Calculated properties

- zincblende BeS, at 9 GPa: GW (G₀W₀@PBE) calculated smallest valence-to-conduction band gap at the same k-point 7.276 eV
- zincblende InP [F-43m], -0.75% biaxial strain in the (001) plane: LDA calculated smallest valence-to-conduction band gap at the same k-point 0.440 eV; vs experiment: unstrained InP (F-43m): band gap = 1.42 eV (Varshni fit to 0 K)